| Formula | Symmetry | System | measured | Method | Volume [Å³ per atom] |
|---|---|---|---|---|---|
| Li₃ClI₂ | Imm2 | - | - | DFT-r2SCAN | 28 |
| Y₃RuZn₂ | P4/mmm | - | - | SevenNet-0 (machine-learned potential) | 22 |
| silver(I) hexafluoroantimonate | R3̄ | P = 3 GPa | AgSbF6 (Ia-3) at ambient pressure: volume 14.70 Å³/atom (diffraction) | PBEsol+D3(BJ) | 13 |
| BaCF | C2/m | - | - | vdW-DF3-opt2 | 21 |